Relaxed structures from a DFT study of Er on Sc's site in Sc2O3 (Ia-3)

They can include metastable forms and reference structures, such as a clean host or a free molecule. Learned potentials proposed many of the starting structures, and made any amorphous part.

A periodic cell (ErO48Sc31), relaxed in r2SCAN:
80
Lattice="0 0 -9.8336 0 9.8336 0 9.8336 0 0" pbc="T T T"
Er 0.002 0 -9.829
Sc 4.919 0 -9.828
Sc 0.003 4.918 -9.83
Sc 4.918 4.916 -9.828
Sc 7.368 7.014 -9.816
Sc 2.49 7.696 -9.819
O 3.507 1.283 -8.892
O 6.301 3.633 -8.888
O 1.397 6.183 -8.885
O 8.387 8.513 -8.819
O 8.825 1.448 -8.508
O 0.939 3.506 -8.545
O 5.851 6.302 -8.533
O 4.003 8.435 -8.537
O 6.187 0.941 -8.432
O 3.628 3.98 -8.438
O 8.544 5.834 -8.431
O 1.323 8.822 -8.382
Sc 4.906 2.455 -7.722
Sc 9.826 7.347 -7.692
Sc 2.109 4.905 -7.372
Sc 7.018 4.914 -7.365
Sc 2.821 9.819 -7.362
Sc 7.699 0.01 -7.341
Sc 9.822 2.467 -7.009
Sc 4.924 7.372 -7.012
O 1.285 0.935 -6.324
O 8.54 3.985 -6.298
O 3.63 5.851 -6.307
O 6.204 8.895 -6.293
O 3.98 1.388 -6.203
O 5.85 3.521 -6.2
O 0.94 6.299 -6.196
O 8.894 8.437 -6.179
O 8.437 1.292 -5.829
O 1.391 3.625 -5.849
O 6.315 6.206 -5.843
O 3.533 8.538 -5.844
Sc 0.001 0 -4.912
Sc 4.919 0 -4.912
Sc 2.457 2.105 -4.924
Sc 7.373 2.817 -4.907
Sc 0.002 4.916 -4.912
Sc 4.918 4.917 -4.911
Sc 2.465 7.017 -4.915
Sc 7.381 7.728 -4.899
O 6.303 1.297 -3.979
O 3.521 3.628 -3.982
O 8.447 6.208 -3.973
O 1.4 8.543 -3.996
O 0.943 1.395 -3.643
O 8.898 3.534 -3.627
O 3.987 6.312 -3.622
O 5.856 8.446 -3.621
O 3.634 0.939 -3.529
O 6.207 3.984 -3.516
O 1.297 5.848 -3.526
O 8.552 8.898 -3.498
Sc 4.913 2.463 -2.812
Sc 0.016 7.367 -2.814
Sc 7.015 0.015 -2.461
Sc 2.82 4.921 -2.457
Sc 7.729 4.928 -2.45
Sc 2.139 9.824 -2.482
Sc 0.011 2.487 -2.131
Sc 4.931 7.38 -2.101
O 8.512 1.013 -1.442
O 1.293 3.999 -1.393
O 6.209 5.854 -1.384
O 3.651 8.893 -1.389
O 5.832 1.399 -1.286
O 3.986 3.531 -1.29
O 8.898 6.329 -1.279
O 1.013 8.386 -1.317
O 1.449 1.321 -1.005
O 8.44 3.649 -0.936
O 3.538 6.201 -0.934
O 6.332 8.55 -0.932
Sc 7.347 2.137 -0.004
Sc 2.47 2.82 -0.007

A periodic cell (ErO48Sc31, charge +2), relaxed in r2SCAN:
80
Lattice="0 0 -9.8336 0 9.8336 0 9.8336 0 0" pbc="T T T"
Sc 2.525 2.862 -9.831
Sc 0.012 4.877 -9.816
Sc 4.974 4.909 -9.833
Sc 7.397 7.071 -9.816
Sc 7.287 2.182 -9.748
Sc 2.697 7.571 -9.619
Er 0.208 0.226 -9.491
O 3.49 1.28 -8.876
O 6.315 3.633 -8.858
O 1.409 6.128 -8.894
O 8.471 8.591 -8.851
O 8.748 1.536 -8.474
O 0.951 3.465 -8.539
O 8.545 5.836 -8.458
O 5.875 6.314 -8.536
O 4.103 8.447 -8.501
O 6.136 0.934 -8.436
O 3.66 3.993 -8.423
O 1.433 8.723 -8.418
Sc 4.891 2.463 -7.679
Sc 9.825 7.317 -7.716
Sc 7.667 0.002 -7.345
Sc 2.12 4.884 -7.347
Sc 7.033 4.923 -7.349
Sc 2.869 9.818 -7.318
Sc 9.808 2.515 -6.966
Sc 4.942 7.337 -6.974
O 1.269 0.917 -6.408
O 8.541 4.008 -6.275
O 3.623 5.847 -6.292
O 6.194 8.884 -6.291
O 3.979 1.381 -6.183
O 5.861 3.511 -6.189
O 0.944 6.3 -6.194
O 8.896 8.427 -6.237
O 8.441 1.282 -5.836
O 1.392 3.627 -5.831
O 6.304 6.175 -5.847
O 3.525 8.532 -5.82
Sc 7.357 7.71 -4.964
Sc 9.826 9.817 -4.961
Sc 2.474 2.123 -4.937
Sc 7.378 2.8 -4.906
Sc 0.013 4.929 -4.898
Sc 4.917 4.897 -4.908
Sc 2.448 7.018 -4.886
Sc 4.914 9.823 -4.901
O 6.307 1.269 -3.977
O 3.534 3.608 -3.967
O 8.422 6.204 -3.964
O 1.371 8.527 -3.903
O 0.962 1.414 -3.704
O 8.447 8.88 -3.681
O 8.916 3.53 -3.632
O 3.976 6.288 -3.614
O 5.813 8.419 -3.621
O 3.642 0.931 -3.497
O 6.223 3.97 -3.509
O 1.274 5.87 -3.498
Sc 9.705 7.382 -2.879
Sc 4.95 2.459 -2.805
Sc 2.107 0.077 -2.514
Sc 2.823 4.912 -2.469
Sc 6.988 9.752 -2.532
Sc 7.74 4.889 -2.447
Sc 0.127 2.528 -2.179
Sc 4.902 7.34 -2.1
O 8.882 0.547 -1.597
O 0.008 9.217 -1.639
O 1.315 4.015 -1.392
O 6.252 5.865 -1.383
O 5.991 1.374 -1.305
O 4.041 3.513 -1.283
O 8.96 6.326 -1.275
O 3.4 8.801 -1.308
O 1.521 1.389 -1.005
O 8.482 3.486 -0.982
O 6.244 8.542 -0.951
O 3.579 6.147 -0.918
Sc 4.899 0.033 -0.011

A periodic cell (ErO48Sc31), relaxed in r2SCAN with forces of up to 0.11 eV/Å left:
80
Lattice="0 0 -9.8336 0 9.8336 0 9.8336 0 0" pbc="T T T"
O 3.576 1.322 -8.952
O 6.315 3.627 -8.899
O 1.39 6.187 -8.904
O 8.409 8.535 -8.898
O 3.998 8.38 -8.591
O 8.897 1.387 -8.548
O 0.939 3.515 -8.543
O 8.543 5.842 -8.451
O 5.863 6.297 -8.547
O 1.227 8.845 -8.496
O 6.206 0.931 -8.441
O 3.63 3.988 -8.443
Sc 4.931 2.474 -7.733
Sc 9.812 7.358 -7.737
Sc 2.107 4.918 -7.376
Sc 7.022 4.92 -7.378
Er 2.79 9.833 -7.379
Sc 7.724 9.832 -7.376
Sc 9.812 2.476 -7.018
Sc 4.933 7.362 -7.023
O 1.229 0.989 -6.261
O 8.542 3.994 -6.306
O 3.631 5.848 -6.309
O 6.205 8.9 -6.313
O 3.998 1.451 -6.167
O 5.864 3.538 -6.21
O 0.94 6.321 -6.211
O 8.899 8.444 -6.206
O 8.41 1.298 -5.856
O 6.315 6.209 -5.853
O 1.39 3.646 -5.849
O 3.576 8.512 -5.803
Sc 4.932 0.013 -4.898
Sc 9.806 0.019 -4.901
Sc 2.449 2.132 -4.893
Sc 7.372 2.821 -4.915
Sc 0.002 4.925 -4.918
Sc 4.917 4.917 -4.918
Sc 2.464 7.016 -4.91
Sc 7.375 7.734 -4.92
O 6.317 1.298 -3.97
O 3.524 3.636 -3.975
O 8.437 6.209 -3.985
O 1.387 8.552 -3.999
O 0.933 1.398 -3.605
O 8.9 3.527 -3.627
O 3.984 6.305 -3.626
O 5.857 8.444 -3.628
O 3.624 0.945 -3.512
O 6.207 3.982 -3.523
O 1.29 5.855 -3.522
O 8.538 8.897 -3.521
Sc 4.919 2.462 -2.81
Sc 9.832 7.375 -2.823
Sc 2.101 0 -2.46
Sc 7.022 0.001 -2.46
Sc 2.814 4.916 -2.461
Sc 7.732 4.915 -2.461
Sc 9.83 2.459 -2.099
Sc 4.918 7.371 -2.113
O 8.536 0.941 -1.4
O 1.291 3.975 -1.399
O 6.206 5.849 -1.399
O 3.625 8.888 -1.407
O 5.856 1.391 -1.294
O 3.984 3.527 -1.295
O 8.899 6.305 -1.295
O 0.932 8.436 -1.316
O 6.316 8.537 -0.953
O 1.385 1.284 -0.921
O 8.435 3.624 -0.937
O 3.524 6.197 -0.947
Sc 7.372 2.101 0
Sc 2.465 2.819 -0.009
Sc 0.001 4.909 -0.005
Sc 4.918 4.916 -0.004
Sc 7.372 7.014 -0.01
Sc 2.448 7.702 -0.031
Sc 4.931 9.823 -0.019
Sc 9.807 9.816 -0.022

A periodic cell (ErO48Sc31, charge +2), relaxed in r2SCAN with forces of up to 0.14 eV/Å left:
80
Lattice="0 0 -9.8336 0 9.8336 0 9.8336 0 0" pbc="T T T"
O 3.601 1.333 -8.978
O 6.315 3.634 -8.896
O 8.461 8.534 -8.893
O 1.379 6.348 -8.842
O 8.833 1.435 -8.589
O 0.938 3.572 -8.57
O 3.942 8.352 -8.616
O 3.63 4.004 -8.454
O 5.867 6.308 -8.546
O 6.189 0.927 -8.437
O 8.541 5.834 -8.436
O 0.96 9.323 -7.944
Sc 4.94 2.504 -7.74
Sc 9.728 7.296 -7.639
Er 2.998 0 -7.377
Sc 2.113 4.917 -7.375
Sc 7.013 4.919 -7.376
Sc 7.715 9.832 -7.376
Sc 9.727 2.536 -7.112
Sc 4.94 7.331 -7.013
O 0.954 0.497 -6.813
O 8.542 4 -6.318
O 3.63 5.833 -6.297
O 6.187 8.905 -6.314
O 5.868 3.528 -6.207
O 0.938 6.261 -6.181
O 8.831 8.395 -6.162
O 3.944 1.481 -6.137
O 8.46 1.299 -5.86
O 1.378 3.483 -5.91
O 6.312 6.202 -5.853
O 3.601 8.501 -5.774
Sc 7.383 2.807 -4.915
Sc 0.011 4.891 -4.895
Sc 4.947 4.926 -4.912
Sc 2.476 7.005 -4.892
Sc 7.359 7.693 -4.9
Sc 4.956 9.832 -4.861
Sc 9.745 9.769 -4.856
Sc 2.555 2.213 -4.798
O 6.341 1.29 -3.969
O 3.551 3.656 -3.953
O 8.469 6.194 -3.974
O 1.384 8.537 -3.958
O 0.961 1.38 -3.732
O 8.907 3.513 -3.635
O 4 6.302 -3.627
O 5.876 8.448 -3.621
O 3.659 0.968 -3.47
O 6.226 3.98 -3.524
O 1.304 5.839 -3.51
O 8.551 8.871 -3.494
Sc 4.966 2.471 -2.78
Sc 0.019 7.348 -2.784
Sc 2.125 0 -2.459
Sc 7.034 0.001 -2.459
Sc 2.83 4.916 -2.459
Sc 7.738 4.915 -2.46
Sc 0.017 2.484 -2.133
Sc 4.965 7.362 -2.138
O 8.551 0.961 -1.421
O 1.305 3.991 -1.407
O 6.226 5.851 -1.395
O 3.659 8.867 -1.446
O 5.876 1.387 -1.296
O 4 3.53 -1.291
O 8.906 6.317 -1.284
O 0.961 8.453 -1.186
O 1.384 1.297 -0.959
O 3.551 6.178 -0.965
O 8.469 3.638 -0.944
O 6.34 8.544 -0.949
Sc 4.957 0.001 -0.057
Sc 9.745 0.062 -0.063
Sc 2.553 7.62 -0.121
Sc 7.359 2.141 -0.017
Sc 2.477 2.829 -0.024
Sc 0.011 4.941 -0.023
Sc 4.947 4.908 -0.006
Sc 7.383 7.026 -0.005

A periodic cell (ErO96Sc63), relaxed in r2SCAN:
160
Lattice="-9.8336 -9.8336 0 -9.8336 0 -9.8336 0 -9.8336 -9.8336" pbc="T T T"
O -11.258 -11.127 -18.729
O -13.818 -13.357 -18.377
O -16.039 -15.681 -18.273
Sc -12.646 -14.748 -17.207
Sc -11.949 -9.833 -17.208
Sc -14.755 -12.29 -16.857
Sc -9.859 -7.358 -16.853
O -16.041 -13.811 -16.143
O -13.467 -10.771 -16.143
O -8.605 -8.848 -16.096
O -15.673 -18.215 -15.998
O -13.8 -16.133 -16.04
O -10.774 -11.221 -16.038
O -18.279 -16.023 -15.682
O -13.357 -13.457 -15.69
O -11.257 -8.539 -15.688
Sc -14.749 -14.747 -14.751
Sc -17.21 -12.642 -14.752
Sc -12.295 -11.939 -14.752
Sc -14.737 -19.655 -14.733
Sc -12.286 -16.851 -14.75
Sc -9.86 -9.819 -14.73
Sc -7.387 -7.702 -14.722
O -13.348 -18.372 -13.804
O -16.143 -16.03 -13.802
O -11.227 -13.46 -13.814
O -8.446 -11.118 -13.82
O -13.362 -8.544 -13.811
O -10.768 -16.141 -13.46
O -15.689 -13.355 -13.464
O -13.816 -11.227 -13.465
O -10.774 -6.31 -13.459
O -13.459 -15.686 -13.357
O -18.38 -13.811 -13.355
O -8.545 -13.812 -13.353
O -8.901 -8.439 -13.44
O -11.13 -10.775 -13.349
O -6.208 -8.889 -13.344
Sc -14.747 -17.205 -12.638
Sc -9.833 -12.291 -12.645
Sc -16.859 -14.75 -12.291
Sc -11.937 -14.75 -12.291
Sc -12.646 -9.833 -12.295
Sc -7.729 -9.835 -12.288
Sc -2.813 -9.835 -12.29
Sc -11.942 -4.916 -12.291
Sc -9.833 -17.21 -11.939
Sc -14.747 -12.296 -11.946
Sc -4.922 -12.29 -11.94
Sc -9.837 -7.375 -11.932
O -11.131 -18.725 -11.235
O -8.544 -15.69 -11.229
O -13.46 -13.816 -11.227
O -16.039 -10.778 -11.24
O -6.209 -10.772 -11.226
O -11.124 -8.897 -11.225
O -8.545 -5.858 -11.227
O -10.768 -13.358 -11.123
O -18.734 -11.23 -11.144
O -8.897 -11.229 -11.123
O -13.808 -8.444 -11.127
O -3.981 -8.441 -11.12
O -5.854 -6.312 -11.12
O -10.773 -3.522 -11.124
O -11.226 -16.04 -10.77
O -16.142 -13.471 -10.78
O -6.313 -13.46 -10.77
O -13.348 -11.128 -10.781
O -3.529 -11.123 -10.773
O -8.441 -8.548 -10.764
O -11.233 -6.207 -10.771
Sc -17.22 -11.965 -9.86
Sc -14.736 -9.845 -9.851
Sc -7.37 -16.849 -9.844
Sc -9.831 -14.752 -9.833
Sc -4.92 -14.746 -9.833
Sc -12.287 -12.649 -9.834
Sc -7.378 -11.941 -9.832
Sc -9.835 -9.835 -9.832
Sc -4.921 -9.834 -9.833
Sc -12.293 -7.731 -9.833
Sc -2.462 -7.728 -9.833
Sc -7.375 -7.026 -9.832
Sc -9.837 -4.923 -9.836
Sc -4.915 -4.92 -9.832
Sc -12.303 -2.814 -9.837
O -8.441 -13.463 -8.895
O -11.23 -11.125 -8.894
O -16.094 -8.514 -8.947
O -6.313 -8.546 -8.894
O -13.356 -6.204 -8.897
O -3.524 -6.21 -8.895
O -8.446 -3.644 -8.902
O -15.674 -11.283 -8.585
O -8.894 -16.149 -8.543
O -13.801 -13.369 -8.544
O -5.859 -11.226 -8.544
O -10.772 -8.439 -8.545
O -0.941 -8.445 -8.546
O -8.897 -6.316 -8.546
O -8.604 -0.986 -8.488
O -11.119 -13.817 -8.44
O -8.548 -10.773 -8.439
O -13.461 -8.9 -8.438
O -3.634 -8.896 -8.441
O -6.206 -5.855 -8.44
O -11.132 -3.987 -8.448
Sc -9.835 -12.293 -7.726
Sc -14.736 -7.36 -7.729
Sc -4.921 -7.377 -7.727
Sc -9.859 -2.475 -7.73
Sc -7.728 -14.749 -7.373
Er -16.878 -9.832 -7.375
Sc -11.939 -9.832 -7.375
Sc -7.027 -9.833 -7.374
Sc -7.728 -4.918 -7.377
Sc -2.812 -4.919 -7.377
Sc -9.834 -7.374 -7.024
Sc -4.903 -2.473 -7.022
O -13.46 -10.766 -6.312
O -8.548 -8.894 -6.31
O -11.118 -5.848 -6.311
O -1.297 -5.845 -6.303
O -6.206 -3.984 -6.31
O -8.897 -13.352 -6.205
O -10.772 -11.226 -6.205
O -5.858 -8.439 -6.205
O -3.983 -6.31 -6.207
O -8.893 -3.52 -6.208
O -6.313 -11.121 -5.855
O -11.228 -8.54 -5.856
O -8.44 -6.204 -5.855
O -3.522 -3.629 -5.854
O -6.261 -1.319 -5.804
Sc -12.294 -11.935 -4.918
Sc -9.836 -9.832 -4.918
Sc -4.921 -9.833 -4.917
Sc -7.377 -7.727 -4.917
Sc -2.469 -7.019 -4.912
Sc -9.831 -4.915 -4.918
Sc -4.92 -4.921 -4.917
Sc -0.004 -4.91 -4.914
Sc -7.371 -2.818 -4.906
O -8.443 -11.121 -3.987
O -6.314 -6.207 -3.978
O -1.4 -3.626 -3.98
O -8.897 -8.44 -3.627
O -5.853 -3.53 -3.623
O -3.978 -1.391 -3.625
O -11.125 -10.769 -3.525
O -6.209 -8.895 -3.524
O -3.632 -5.856 -3.52
Sc -9.839 -12.292 -2.819
Sc -4.921 -7.378 -2.81
Sc -7.729 -9.835 -2.462
Sc -7.022 -4.917 -2.458
O -3.633 -3.979 -1.397
O -5.851 -6.302 -1.293
O -8.444 -8.55 -0.931
Sc -0.026 -0.015 -0.02

A periodic cell (ErO96Sc63, charge +2), relaxed in r2SCAN with forces of up to 0.13 eV/Å left:
160
Lattice="-9.8336 -9.8336 0 -9.8336 0 -9.8336 0 -9.8336 -9.8336" pbc="T T T"
O -11.236 -11.128 -18.723
O -13.826 -13.361 -18.378
O -16.043 -15.69 -18.28
O -8.882 -10.342 -17.772
Sc -12.662 -14.758 -17.204
Sc -12.001 -9.834 -17.209
Sc -14.788 -12.296 -16.871
Sc -9.965 -7.31 -16.939
O -8.883 -9.329 -16.648
O -16.06 -13.834 -16.136
O -13.509 -10.778 -16.149
O -15.73 -18.187 -15.979
O -13.809 -16.147 -16.039
O -10.871 -11.264 -16.008
O -18.315 -16.194 -15.737
O -13.38 -13.468 -15.695
O -11.235 -8.54 -15.695
Sc -12.279 -16.858 -14.751
Sc -14.738 -14.733 -14.758
Sc -9.837 -14.757 -14.741
Sc -17.222 -12.651 -14.744
Sc -12.35 -11.97 -14.739
Sc -9.952 -9.901 -14.703
Sc -4.865 -9.834 -14.688
Sc -9.843 -4.933 -14.739
Sc -7.293 -7.626 -14.636
O -8.47 -11.122 -13.851
O -13.333 -18.376 -13.791
O -16.138 -16.011 -13.784
O -11.241 -13.466 -13.81
O -13.373 -8.549 -13.825
O -8.89 -8.456 -13.586
O -10.772 -16.143 -13.462
O -15.691 -13.359 -13.466
O -13.828 -11.219 -13.466
O -10.782 -6.32 -13.469
O -13.464 -15.687 -13.359
O -18.386 -13.826 -13.35
O -8.546 -13.813 -13.349
O -11.143 -10.788 -13.345
O -6.186 -8.874 -13.32
Sc -14.715 -17.202 -12.61
Sc -9.836 -12.317 -12.639
Sc -16.866 -14.75 -12.291
Sc -11.944 -14.751 -12.292
Sc -7.729 -9.852 -12.31
Sc -2.815 -9.851 -12.282
Sc -12.649 -9.818 -12.302
Sc -11.948 -4.917 -12.292
Sc -14.715 -12.299 -11.974
Sc -9.837 -7.376 -11.967
Sc -9.836 -17.184 -11.946
Sc -4.927 -12.297 -11.934
O -16.018 -10.793 -11.263
O -11.144 -18.713 -11.238
O -8.545 -15.691 -11.234
O -13.464 -13.816 -11.226
O -6.219 -10.778 -11.239
O -11.115 -8.885 -11.25
O -8.552 -5.844 -11.233
O -10.772 -13.357 -11.121
O -8.899 -11.229 -11.14
O -3.993 -8.45 -11.118
O -13.798 -8.44 -11.133
O -5.856 -6.308 -11.117
O -10.782 -3.514 -11.114
O -18.723 -11.212 -11
O -11.24 -16.034 -10.774
O -16.138 -13.49 -10.799
O -6.315 -13.463 -10.769
O -13.333 -11.125 -10.794
O -3.538 -11.119 -10.76
O -8.442 -8.538 -10.829
O -11.208 -6.201 -10.776
Sc -7.369 -16.846 -9.854
Sc -17.127 -12.041 -9.947
Sc -14.698 -9.833 -9.896
Sc -0.119 -9.767 -9.882
Sc -9.837 -14.744 -9.843
Sc -4.925 -14.742 -9.843
Sc -12.279 -12.643 -9.832
Sc -7.389 -11.947 -9.836
Sc -9.831 -9.841 -9.848
Sc -4.949 -9.834 -9.827
Sc -12.27 -7.725 -9.84
Sc -2.516 -7.698 -9.846
Sc -7.388 -7.017 -9.84
Sc -9.843 -4.901 -9.845
Sc -4.904 -4.934 -9.826
Sc -12.321 -2.807 -9.836
O -16.056 -8.514 -8.975
O -8.439 -13.475 -8.885
O -11.223 -11.123 -8.894
O -6.348 -8.536 -8.893
O -13.352 -6.208 -8.904
O -3.546 -6.2 -8.89
O -8.482 -3.474 -8.847
O -8.912 -16.156 -8.564
O -15.73 -11.314 -8.605
O -5.878 -11.227 -8.551
O -10.758 -8.434 -8.557
O -1.038 -8.404 -8.576
O -8.903 -6.257 -8.553
O -13.81 -13.354 -8.546
O -11.126 -13.819 -8.442
O -8.558 -10.776 -8.448
O -13.459 -8.909 -8.441
O -3.676 -8.889 -8.434
O -6.225 -5.832 -8.448
O -11.146 -3.993 -8.434
Sc -14.713 -7.332 -7.752
Sc -9.834 -12.303 -7.723
Sc -4.954 -7.372 -7.714
Sc -9.966 -2.524 -7.646
Sc -7.735 -14.776 -7.385
Er -16.667 -9.834 -7.375
Sc -11.926 -9.833 -7.375
Sc -7.048 -9.834 -7.375
Sc -7.735 -4.892 -7.367
Sc -2.828 -4.909 -7.38
Sc -9.834 -7.364 -7.027
Sc -4.88 -2.502 -6.998
O -13.459 -10.758 -6.309
O -8.559 -8.892 -6.303
O -11.125 -5.847 -6.31
O -1.311 -5.84 -6.318
O -6.21 -3.977 -6.304
O -8.903 -13.412 -6.199
O -10.758 -11.232 -6.193
O -5.877 -8.44 -6.199
O -3.991 -6.306 -6.206
O -8.913 -3.513 -6.187
O -6.348 -11.132 -5.856
O -11.222 -8.543 -5.856
O -8.438 -6.194 -5.865
O -3.517 -3.626 -5.847
O -6.224 -1.32 -5.775
Sc -12.27 -11.942 -4.911
Sc -9.831 -9.827 -4.903
Sc -4.95 -9.834 -4.924
Sc -7.389 -7.721 -4.913
Sc -2.487 -7.027 -4.914
Sc -4.924 -4.926 -4.907
Sc -7.37 -2.822 -4.896
O -6.315 -6.205 -3.981
O -1.375 -3.632 -3.975
O -8.442 -11.131 -3.922
O -8.9 -8.439 -3.611
O -5.855 -3.528 -3.62
O -3.966 -1.396 -3.617
O -11.114 -10.781 -3.5
O -6.22 -8.89 -3.511
O -3.63 -5.857 -3.522
Sc -9.838 -12.292 -2.784
Sc -4.927 -7.371 -2.816
Sc -7.021 -4.917 -2.458
Sc -7.728 -9.817 -2.441
O -3.631 -3.979 -1.395
O -5.853 -6.306 -1.296
O -8.469 -8.547 -0.9

A periodic cell (ErO48Sc31, charge +2), relaxed in HSE06 with forces of up to 0.16 eV/Å left:
80
Lattice="0 0 -9.8336 0 9.8336 0 9.8336 0 0" pbc="T T T"
O 3.609 1.341 -8.985
O 6.307 3.628 -8.893
O 8.465 8.535 -8.888
O 1.374 6.357 -8.841
O 8.825 1.438 -8.589
O 0.94 3.578 -8.567
O 3.936 8.347 -8.62
O 3.627 4 -8.46
O 5.875 6.3 -8.539
O 6.187 0.929 -8.441
O 8.541 5.839 -8.44
O 0.944 9.341 -7.924
Sc 4.943 2.504 -7.742
Sc 9.727 7.296 -7.641
Er 3.006 0 -7.375
Sc 7.707 0 -7.376
Sc 2.112 4.916 -7.376
Sc 7.015 4.916 -7.376
Sc 9.726 2.537 -7.11
Sc 4.942 7.329 -7.009
O 0.943 0.49 -6.83
O 8.541 3.994 -6.311
O 3.627 5.832 -6.293
O 6.187 8.904 -6.312
O 5.874 3.533 -6.212
O 0.94 6.254 -6.185
O 8.824 8.396 -6.163
O 3.935 1.486 -6.131
O 8.466 1.298 -5.863
O 1.374 3.476 -5.912
O 6.307 6.205 -5.859
O 3.609 8.492 -5.767
Sc 7.384 2.805 -4.916
Sc 0.011 4.891 -4.896
Sc 4.947 4.923 -4.914
Sc 2.477 6.999 -4.889
Sc 7.36 7.693 -4.901
Sc 4.959 9.83 -4.859
Sc 9.742 9.765 -4.857
Sc 2.555 2.218 -4.787
O 6.334 1.289 -3.965
O 8.473 6.197 -3.968
O 1.378 8.533 -3.957
O 3.558 3.658 -3.946
O 0.966 1.371 -3.733
O 8.904 3.519 -3.632
O 4.001 6.296 -3.624
O 5.883 8.453 -3.621
O 3.656 0.971 -3.474
O 6.229 3.975 -3.53
O 1.308 5.845 -3.517
O 8.551 8.87 -3.499
Sc 4.967 2.471 -2.779
Sc 0.016 7.351 -2.786
Sc 2.122 0 -2.459
Sc 7.036 -0.001 -2.459
Sc 2.831 4.916 -2.459
Sc 7.74 4.917 -2.459
Sc 0.017 2.483 -2.131
Sc 4.968 7.362 -2.14
O 8.551 0.962 -1.42
O 1.308 3.989 -1.401
O 6.229 5.858 -1.388
O 3.656 8.861 -1.445
O 5.883 1.381 -1.298
O 4.001 3.538 -1.294
O 8.905 6.314 -1.285
O 0.967 8.461 -1.185
O 1.378 1.299 -0.961
O 8.473 3.636 -0.95
O 3.558 6.176 -0.972
O 6.334 8.544 -0.952
Sc 4.959 0.003 -0.06
Sc 9.742 0.068 -0.062
Sc 2.555 7.616 -0.13
Sc 7.361 2.14 -0.016
Sc 2.477 2.833 -0.029
Sc 0.01 4.942 -0.022
Sc 4.948 4.911 -0.004
Sc 7.384 7.029 -0.003

A periodic cell (ErO48Sc31), relaxed in HSE06:
80
Lattice="0 0 -9.8336 0 9.8336 0 9.8336 0 0" pbc="T T T"
O 3.591 1.331 -8.96
O 6.311 3.623 -8.897
O 1.385 6.187 -8.903
O 8.409 8.533 -8.896
O 4 8.372 -8.596
O 8.894 1.382 -8.546
O 0.944 3.518 -8.54
O 8.541 5.843 -8.456
O 5.87 6.289 -8.542
O 1.219 8.832 -8.51
O 6.209 0.935 -8.447
O 3.628 3.985 -8.45
Sc 4.934 2.476 -7.735
Sc 9.808 7.356 -7.738
Er 2.784 0 -7.378
Sc 7.724 -0.001 -7.377
Sc 2.107 4.917 -7.377
Sc 7.023 4.918 -7.378
Sc 9.808 2.478 -7.017
Sc 4.935 7.358 -7.021
O 8.541 3.991 -6.299
O 3.629 5.848 -6.305
O 6.208 8.899 -6.308
O 1.219 1.002 -6.245
O 3.999 1.461 -6.16
O 5.87 3.544 -6.213
O 0.944 6.316 -6.214
O 8.895 8.452 -6.209
O 8.409 1.301 -5.859
O 1.385 3.647 -5.852
O 6.31 6.211 -5.858
O 3.592 8.502 -5.795
Sc 4.934 0.014 -4.897
Sc 9.802 0.022 -4.898
Sc 2.446 2.137 -4.888
Sc 7.371 2.822 -4.913
Sc 0.001 4.926 -4.917
Sc 4.918 4.916 -4.918
Sc 2.464 7.013 -4.908
Sc 7.375 7.733 -4.921
O 6.311 1.3 -3.965
O 3.529 3.635 -3.969
O 8.442 6.212 -3.981
O 1.381 8.551 -3.999
O 0.936 1.393 -3.599
O 8.897 3.533 -3.624
O 3.982 6.299 -3.625
O 5.862 8.45 -3.626
O 3.622 0.95 -3.516
O 6.208 3.981 -3.528
O 1.294 5.861 -3.528
O 8.535 8.893 -3.526
Sc 4.919 2.462 -2.808
Sc 9.832 7.375 -2.824
Sc 2.101 0 -2.461
Sc 7.022 0 -2.461
Sc 2.814 4.917 -2.46
Sc 7.732 4.917 -2.461
Sc 9.831 2.459 -2.097
Sc 4.919 7.371 -2.114
O 8.535 0.941 -1.395
O 1.294 3.973 -1.394
O 6.208 5.854 -1.393
O 3.623 8.883 -1.404
O 5.861 1.384 -1.296
O 3.981 3.535 -1.298
O 8.896 6.301 -1.297
O 0.935 8.441 -1.322
O 3.529 6.199 -0.952
O 6.311 8.535 -0.957
O 1.38 1.284 -0.922
O 8.442 3.622 -0.94
Sc 7.373 2.1 0
Sc 2.465 2.821 -0.013
Sc 0.002 4.908 -0.004
Sc 4.918 4.917 -0.003
Sc 7.371 7.012 -0.009
Sc 2.446 7.697 -0.035
Sc 4.934 9.821 -0.023
Sc 9.803 9.813 -0.024
